Calculated properties

monoclinic potassium hexabromostannate
functional: PBEsol+D3(BJ)
calculated VBM–CBM gap: 1.76 eV

CdZnSSe [P3m1, #156], +3.6% uniaxial strain along [0001]
functional: LAK
calculated VBM–CBM gap: 1.33 eV
measured: Cd0.5Zn0.5S0.5Se0.5 (wurtzite, P63mc): band gap 2.43 eV (film, 300 K, optical transmission)

SnGe2C [R3m, #160]
functional: DFT (r2SCAN)
density of electronic states g(E) within roughly 0.2 eV on either side of the Fermi level: 0.051 states/eV per atom

PtPdSi [P63/mmc]
functional: DFT-PBE
formation energy per atom: -0.39 eV/atom

LaV6Sn5 [R-3m, #166]
functional: DFT-PBE
formation energy per atom: -0.18 eV/atom

InAlN2 [P3m1], +1% biaxial strain in the (0001) plane
functional: DFT-PBEsol
remark: without LO-TO splitting
ω_max(Γ): 697 cm⁻¹

In2PAs [F-43m, #216], -0.8% biaxial strain in the (001) plane
functional: DFT-PBEsol
strain energy per atom: 1.052 meV per atom
⟨σ∥⟩ (tension positive): -0.674 GPa

2H-gold
functional: PBE+D4
density of electronic states g(E) within roughly 0.2 eV on either side of the Fermi level: 0.308 states/eV per atom
average Fermi velocity: 12.41 10⁵ m/s

InGa3AlSb5 [Imm2, #44], -2.4% biaxial strain in the (001) plane
functional: PBE+D4
remark: doubtful
strain energy per atom: 8.974 meV per atom

NaFeO2 [R-3m]
functional: DFT (r2SCAN)
maximum spin magnetic moment on a single atom: 3.852 Bohr magnetons
measured: NaFeO2 (β, Pna21): ordered moment 4.2 μB (for Fe, 290 K)

Al3As2Sb [I-4m2, #119]
functional: DFT-PBEsol
bulk modulus B: 65 GPa

PdTe2 [P-3m1]
functional: DFT-PBE
mean atomic volume: 25.6 Å³ per atom
measured: volume 23.90 Å³/atom (113 K, diffraction)

Cu5FeSe6 [P3m1, #156]
functional: DFT-PBEsol
density of electronic states g(E) within roughly 0.4 eV on either side of the Fermi level: 0.604 states/eV per atom
spin polarization near EF: -23.82 %
maximum spin magnetic moment on a single atom: 1.603 Bohr magnetons

Al2B3N4P [Imm2, #44], +1.12% shear strain between [001] and [100]
functional: revTPSS
remark: doubtful
hole effective mass mh* harmonically averaged over directions: 0.403 m0

Pt4Ni2CuAgAl8 [Imm2, #44], +3% biaxial strain in the (001) plane
functional: DFT-PBEsol
calculated VBM–CBM gap: 0.00 eV

Ta2WMo2 [Fmmm, #69], +1.6% uniaxial strain along [001], other dimensions held
functional: PET-OMAD-S (machine-learned potential)
strain energy per atom: 4.204 meV per atom
axial stress under uniaxial loading (tensile positive): 5.096 GPa

Hf2Sn2S7Se [Cm, #8]
functional: PBE+rVV10L
remark: doubtful: it includes the strain energy of another functional's geometry
formation energy per atom: -0.96 eV/atom

ZrSe2 (zirconium diselenide) [P4_2/nmc, #137]
functional: DFT (LDA)
mean atomic volume: 22.7 Å³ per atom

B1 scandium mononitride, +2.4% biaxial strain in the (001) plane, other dimensions held
functional: PET-MAD-S 1.6 (machine-learned potential)
strain energy per atom: 18.60 meV per atom
⟨σ∥⟩ (tension positive): 10.31 GPa

TiTa2Co9 [P4/mmm, #123], at 7.5 GPa
functional: DFT-PBE
calculated VBM–CBM gap: 0.00 eV

InGa3Se3S [P3m1]
functional: GLLB-SC
hole effective mass mh* harmonically averaged over directions: 0.366 m0

Cd4Zn2SSe5 [P3m1], -1.5% biaxial strain in the (0001) plane, other dimensions held
functional: LAK
average electron effective mass: 0.14 m0

TaNb2N3 [P21/m], +1% uniaxial strain along [001]
functional: PET-OMat-S (machine-learned potential)
strain energy per atom: 0.736 meV per atom
axial stress under uniaxial loading (tensile positive): 2.068 GPa

Er2Ni2Tl [P4/mbm, #127]
functional: DFT-PBE
a: 7.451 Å
unit-cell edge length c: 3.552 Å